Calculated properties

Compound & Symmetry & System & Theory & Result & measured \\
\hline
2H-MoSe2 & - & temperature: 300 & Boltzmann equation in r2SCAN+rVV10 & isotropic average of the lattice thermal conductivity tensor at 300 K (Boltzmann transport, r2SCAN meta-GGA) 33.78 W/m·K; vdW-corrected r2SCAN phonon thermal conductivity κph in the direction of poorest heat conduction at 300 K 3.12 W/m·K; κL,max/κL,min (r2SCAN+vdW, 300 K) 15.73; r2SCAN+vdW average phonon linewidth-to-frequency ratio at 300 K 0.3 %; relative coherence contribution to the lattice thermal conductivity at 300 K (BTE, r2SCAN) 0.07 % & thermal conductivity 2.5 W/(m K) (along c, 295 K, time-domain thermoreflectance) \\
LiTlIn2 & Fm-3m & - & Meep, on r2SCAN+rVV10 & image contrast of the mask's dense lines 96.3 %; mask-induced best-focus difference between two pitches 21.7 nm & - \\
Bi2MgSnO6 & R3 & - & HSE & computed electronic band gap 4.25 eV & - \\
CaFe4Al8 & I4/mmm & (1 1 0) surface & r²SCAN & specific surface energy 1.74 J/m² & - \\
ZnSbAs & R3m & - & r2SCAN+rVV10 & bulk elastic modulus 64 GPa & - \\
Mn2Ga3 & P-3m1 & - & r²SCAN & bulk elastic modulus 78 GPa & - \\
orthorhombic CaHfO3 & - & - & r²SCAN & phononic thermal conductivity κph parallel to the crystallographic a axis at 300 K from the BTE at the r2SCAN level 4.47 W/m·K; b-axis κl at T = 300 K obtained by solving the BTE with the r²SCAN functional 5.04 W/m·K; c-axis κ_lat at 300 K from first-principles Boltzmann transport (r²SCAN) 5.24 W/m·K; MFP below which phonons contribute 50% of κ_lat at 300 K (r²SCAN, BTE) 31.3 nm; isotopically pure average lattice thermal conductivity at 300 K (r2SCAN, BTE) 4.95 W/m·K; proportion of heat-carrying phonon scattering due to four-phonon interactions in an r2SCAN BTE calculation at 300 K 9.9 % & - \\
LaY5Cu4 & P4/mmm & - & r²SCAN & net magnetization 0.00 μ_B/atom & - \\
KNa2BaFeTi3Si4O18 & P1 & - & r2SCAN+U & highest longitudinal piezoelectric charge constant 3.6 pC/N; maximum longitudinal piezoelectric stress coefficient 0.35 C m⁻²; maximum effective transverse piezoelectric coefficient e31,f 0.37 C m⁻²; hydrostatic piezoelectric strain constant 1.8 pC/N; maximum shear piezoelectric coefficient 7.73 pC/N & - \\
SrNb2O6 & P21/c & - & r2SCANh & low-frequency dielectric constant 30.1 & static permittivity 28 (polycrystal, 92% dense, 295 K, dielectric spectroscopy) \\
Nb4WSe10 & R3m & - & r2SCAN+rVV10 & formation energy per atom -0.92 eV per atom & - \\
Ti3GeN & Cmcm & - & r²SCAN & formation energy per atom -1.27 eV per atom & - \\
Sc5C & R-3m & - & r²SCAN & G-modulus 38 GPa; Young's modulus E 95 GPa & - \\
Zr3GeO & Cmcm & - & r²SCAN & bulk elastic modulus 159 GPa & - \\
ScRu3Al2 & Cmmm & - & GGA-PBEsol & volume per atom 14.1 Å3/atom & - \\
Bi(SeO3)Cl & P212121 & - & r2SCAN+rVV10 & volume per atom 18.0 Å3/atom & Bi(SeO3)Cl (Pna21): volume 18.27 Å³/atom (diffraction) \\
Mg2NF & I41/amd & - & Boltzmann equation in r2SCAN+rVV10 & relative coherence contribution to the lattice thermal conductivity at 300 K (BTE, r2SCAN) 3.53 %; ratio of κL in the most conductive direction to that in the least conductive at 300 K (Boltzmann transport, r²SCAN) 1.57; minimum over directions of the lattice thermal conductivity κl at 300 K from r2SCAN Boltzmann transport 10.63 W/m·K; mean relative phonon linewidth at 300 K (BTE, r2SCAN) 2.00 %; isotropic average of the lattice thermal conductivity tensor at 300 K (Boltzmann transport, r2SCAN meta-GGA) 14.67 W/m·K & - \\
Ag2HgSiTe4 & I-4 & (101) surface & r2SCAN+rVV10 & specific surface energy 0.34 J/m² & - \\
Mg3N2 & Ia-3 & - & HSE06+D3 & computed electronic band gap 3.00 eV & band gap 2.8 eV \\
two-layer pseudowollastonite (CaSiO3) & C2/c & - & r²SCAN & G-modulus 51 GPa; Young's modulus E 129 GPa & - \\
Cs2HgInBr6 & Fm-3m & - & r2SCAN+rVV10 & density ρ 5.06 g/cm³; signed distance to the hull of all other phases (positive above) 54 meV atom⁻¹; atomisation energy per atom 2.71 eV per atom; electronic DOS g(EF) 0.11 per eV per atom & - \\
Y2Pd2Al & C2/c & - & r²SCAN & bulk elastic modulus 98 GPa & - \\
half-Heusler HfPtSn & - & temperature: 300, grain: 20, mass of: Hf, mass: 232.0 & Boltzmann equation in r2SCAN+rVV10, with Hf's mass set to 232 & orientation-averaged phonon thermal conductivity at 300 K from the Boltzmann transport equation using r²SCAN and a modified mass for one element 17.93 W/m·K; lattice thermal conductivity along the most conductive direction at 300 K (BTE, r2SCAN, atomic mass of one element changed) 17.93 W/m·K; lowest directional κL at 300 K (r2SCAN, phonon BTE, mass of one element altered) 17.93 W/m·K; κL,max/κL,min at 300 K (r²SCAN, BTE, mass of one element modified) 1.00; isotopically pure average lattice thermal conductivity at 300 K (r2SCAN, BTE, one element's mass changed) 18.29 W/m·K; average frequency-normalised phonon broadening at 300 K from Boltzmann transport in r2SCAN with a modified mass for one element 0.40 % & - \\
Bi3InTe4 & Pm & - & r2SCAN with spin-orbit coupling & average band spin splitting at the Fermi energy calculated with r2SCAN 27 meV & - \\
AgCu2TaSe4 & P-42m & - & r2SCAN+rVV10 & net magnetization 0.00 μ_B/atom & - \\
Ba5V3O13 & P63/m & - & HSE & computed Eg^dir 3.34 eV & - \\
HfTe4 & P4/mcc & - & HSE & phonon mean free path at which the normalized cumulative κL reaches 0.5 (BTE with HSE06, T = 300 K) 48.5 nm; 4-phonon scattering normalised by total scattering for heat-transporting modes at 300 K (phonon Boltzmann equation, HSE06 hybrid DFT) 2.8 % & - \\
YGG (Y3Ga5O12) & - & - & an optimally tuned hybrid (PBE-based) & tuned fraction of short-range exact exchange 27.3 %; spread of the WF selected for tuning 1.13 Å² & - \\
Sn2O3 & P21/c & - & r2SCAN with the gap of HSE06, with independent particles & film extinction coefficient at 365 nm 0.19; film refractive index at 365 nm 2.84 & - \\
BaY2ZnO5 & I4/mcm & - & r²SCAN & formation energy per atom -3.13 eV per atom & - \\
Cs2Cu2ZrS4 & C222 & temperature: 300, mass of: S, mass: 127.6 & Boltzmann equation in r2SCAN+rVV10, with S's mass set to 127.6 & orientation-averaged phonon thermal conductivity at 300 K from the Boltzmann transport equation using r²SCAN and a modified mass for one element 1.10 W/m·K; lattice thermal conductivity along the most conductive direction at 300 K (BTE, r2SCAN, atomic mass of one element changed) 1.28 W/m·K; lowest directional κL at 300 K (r2SCAN, phonon BTE, mass of one element altered) 0.77 W/m·K; κL,max/κL,min at 300 K (r²SCAN, BTE, mass of one element modified) 1.66; isotopically pure average lattice thermal conductivity at 300 K (r2SCAN, BTE, one element's mass changed) 1.11 W/m·K; average frequency-normalised phonon broadening at 300 K from Boltzmann transport in r2SCAN with a modified mass for one element 3.23 % & - \\
La3CuO6 & P2/m & - & perturbation theory (r2SCAN+U) & high-frequency dielectric constant ε∞ used in the AMSET calculation 5.4 & - \\